Crystal, Space group, System, Functional, Calculated VBM–CBM gap [eV], experimental value
Ba2CoAgC, P4/mmm, at 6 GPa, HSE12s+SOC, 0.00, -
HfSi3C4, P-4m2, -, N12-SX, 1.29, -
GaAl2N3, P63mc, +1% biaxial strain parallel to (0001), DFT-PBEsol, 3.10, "GaAl2N3 (alloy, P63mc): band gap 4.87 eV (film, optical transmittance and reflectance)"
ordered Mg0.5Hg0.5S, R-3m, -, PBEsol+D3(BJ), 1.44, -
NaAg3HfSe4, P-43m, -, GW (G₀W₀@HSE06), 2.43, -
NaBSiS4, I-4, -, DFT-HSE06, 4.57, -
rocksalt gallium nitride, Fm-3m, "-3% (111) biaxial strain, out-of-plane dimension fixed", DSH, 2.86, unstrained GaN (P63mc): band gap 3.5 eV (bulk)
InAl2B2As5, Imm2, -, DFT-HSE06, 0.75, -
Mg2Zn2S3Te, P3m1, -, evGW0@r2SCAN, 1.86, -
MgLuAlO4, Imma, +1% [010] uniaxial strain, DFT-r2SCAN, 3.68, -
BaNi3, R-3m, "under uniaxial strain of +2% in the [0001] direction, other dimensions fixed", DFT-HSE06, 0.00, -
InBN2, P-4m2, at 3 GPa, GW (G₀W₀@PBEsol), 1.63, -